DFT results

Q: What does r2SCANh give for orthorhombic In₂Ga₂AlP₅ (Imm2)?
A: The theoretical Eg^dir is 2.439 eV.

Task: estimate the GW (G0W0 from HSE06) result for monoclinic Ca₂Sb₂O₇ (calcium pyroantimonate) (C2/m).
Answer: theoretical Eg^dir 5.818 eV

Task: estimate the DD-r2SCANH result for tetragonal CuCd₂GaSe₄ (I4̄) ((110) in-plane biaxial strain of -3.6%, no out-of-plane cell relaxation).
Answer: theoretical Eg^dir 1.466 eV

Q: What does HSE give for cubic ZrPtGe (F4̄3m)?
A: The theoretical Eg^dir is 2.471 eV.

Task: estimate the LDA result for rhombohedral Cs₃Ag₃As₂ (R3̄m) (constrained to the Cs₃Ag₃P₂ lattice).
Answer: theoretical Eg^dir 1.502 eV

Task: estimate the GW (G0W0 from HSE06) result for trigonal SrInGeH (P3m1).
Answer: theoretical Eg^dir 1.362 eV

Q: What does PBE0 give for rhombohedral Pb₅S₄Te (R3̄m)?
A: The theoretical Eg^dir is 1.456 eV.

Q: What does evGW@r2SCAN give for tetragonal Mg₅SSe₄ (I4/mmm)?
A: The theoretical Eg^dir is 3.720 eV.

Task: estimate the HSE12s result for ZnMoN2 (P63/mmc) (+0.75% biaxial strain in the (10-10) plane).
Answer: theoretical Eg^dir 2.325 eV

Task: estimate the HSE result for tetragonal CaZnO₂ (P4̄m2).
Answer: theoretical Eg^dir 3.483 eV

Task: estimate the B3LYP+SOC result for rhombohedral Cd₄N₂BrI (R3̄m) (constrained to the Ca₄N₂BrI lattice) (remark: doubtful: the k-points may have missed a band edge, or a crossing of bands).
Answer: theoretical Eg^dir 0.353 eV

Q: What does HSE06+D3(BJ) give for orthorhombic Tl₂O₂ClI (Pmm2) ((001) biaxial strain, ε = +1.2%)?
A: The theoretical Eg^dir is 0.914 eV, the energy difference ΔE with respect to the unstrained lattice is 2.326 meV/atom and the average in-plane stress (σxx + σyy)/2 (tensile > 0) is 1.444 GPa.

Task: estimate the PBE0 result for LuSi2TaO8 (I-4) (on the lattice of LaSi2TaO8).
Answer: theoretical Eg^dir 5.783 eV

Task: estimate the HSE result for Al2AsSb (R3m) (+3% uniaxial strain along [0001], other dimensions held).
Answer: theoretical Eg^dir 0.982 eV

Q: What does HSE give for rhombohedral SnHgS₂ (R3m)?
A: The theoretical Eg^dir is 1.344 eV.

Q: What does LDA give for monoclinic Bi₂Ge₂O₇ (C2/m) (external pressure of 12 GPa)?
A: The theoretical Eg^dir is 2.170 eV.

Experiment gives Bi2O3 (β, tetragonal, P-421c) a band gap of 2.58 eV.
Q: What does GW (G0W0 from PBEsol) give for bismite (bismuth sesquioxide)?
A: The theoretical Eg^dir is 3.369 eV.

Q: What does HSE06+D3(BJ) give for monoclinic MgSnO₃ (magnesium metastannate) (P2₁/m) ((001) in-plane biaxial strain of +3%, no out-of-plane cell relaxation)?
A: The theoretical Eg^dir is 3.467 eV, the energy difference ΔE with respect to the unstrained lattice is 16.03 meV/atom and the average in-plane stress (σxx + σyy)/2 (tensile > 0) is 6.038 GPa.

Task: estimate the TASK result for rhombohedral YWN₃ (R3c) ([112̄0] axis strained uniaxially by -3%).
Answer: theoretical Eg^dir 2.068 eV

Q: What does HSE give for monoclinic Na₂AcYS₄ (P2/m)?
A: The theoretical Eg^dir is 3.466 eV.

Q: What does mTASK give for half-Heusler ScPdSb ((001) in-plane biaxial strain of +1.5%, no out-of-plane cell relaxation)?
A: The theoretical Eg^dir is 1.289 eV.

Task: estimate the HSE12 result for rhombohedral CaBi₂SnO₆ (R3).
Answer: theoretical Eg^dir 4.805 eV, modulus of rigidity (Hill average) 31.29 GPa, Young's modulus (Voigt–Reuss–Hill average) 79.52 GPa, C11 142.1 GPa, C12 79.78 GPa and C13 12.93 GPa

Q: What does HSE give for SnSi7 (Pm) (on the lattice of GeSi7)?
A: The theoretical Eg^dir is 0.399 eV.

In the lab, MgTe (P63mc) shows a band gap of 3.49 eV (β, wurtzite, direct).
Q: What does revPBE0 give for wurtzite magnesium telluride (P6₃mc)?
A: The theoretical Eg^dir is 4.061 eV.

Task: estimate the HSE result for orthorhombic Sr₂Mg₃O₅ (Immm) (uniaxial ε_[001] = +1.6%, ε⊥ = 0).
Answer: theoretical Eg^dir 3.307 eV, energy difference ΔE with respect to the unstrained lattice 2.352 meV/atom and σ (uniaxial, tension positive) 3.570 GPa

Measurements on unstrained SnO2 (P42/mnm) find a band gap of 3.5 eV (approximate).
Q: What does HSE give for orthorhombic SnO₂ (tin(IV) oxide) (Pbca) ((001) biaxial strain, ε = +1.5%)?
A: The theoretical Eg^dir is 2.449 eV, the energy difference ΔE with respect to the unstrained lattice is -0.250 meV/atom and the average in-plane stress (σxx + σyy)/2 (tensile > 0) is -2.187 GPa.

Task: estimate the GGA-PBEsol result for tetragonal ScTaO₄ (scandium orthotantalate) (I4₁md) (constrained to the IrTaO₄ lattice).
Answer: theoretical Eg^dir 3.308 eV

Q: What does HSE give for orthorhombic K₂Li₂SnTe₄ (Fmm2) ((001) biaxial strain, ε = +1.2%)?
A: The theoretical Eg^dir is 2.007 eV.

Task: estimate the LDA result for trigonal KIrTe₂ (P3̄m1).
Answer: theoretical Eg^dir 0.868 eV

Q: What does DD-r2SCANH give for tetragonal CsMg₂GaSe₄ (I4̄2m)?
A: The theoretical Eg^dir is 2.924 eV.

Task: estimate the HSE result for rhombohedral ScAgSe₂ (R3m) ([0001] axis strained uniaxially by +1.5%).
Answer: theoretical Eg^dir 2.272 eV

In the lab, MgZnO2 (alloy, P63mc) shows a band gap of 4.5 eV (film).
Task: estimate the GW (G0W0 from r2SCAN) result for MgZnO2 (Pmc21).
Answer: theoretical Eg^dir 4.356 eV